Q: What does PET-OMat-S (machine-learned potential) give for AgInV$_{2}$O$_{6}$ in No. 123?
A: The volume is 11 Å³ per atom.

Q: What does GGA-PBE give for SrPbSn$_{2}$O$_{6}$ in No. 25?
A: The volume is 14 Å³ per atom.

When unstrained CsH2PO4 (P21) is measured, the volume is 14.64 Å³/atom (diffraction).
Q: What does PET-OMat-S (machine-learned potential) give for CsH$_{2}$PO$_{4}$ in No. 4 (-0.8% isotropic strain within the (001) plane)?
A: The volume is 15 Å³ per atom.

Task: estimate the r²SCAN result for CsTlCl3 in Fm-3m (+2% uniaxial strain along [110]).
Answer: volume 35 Å³ per atom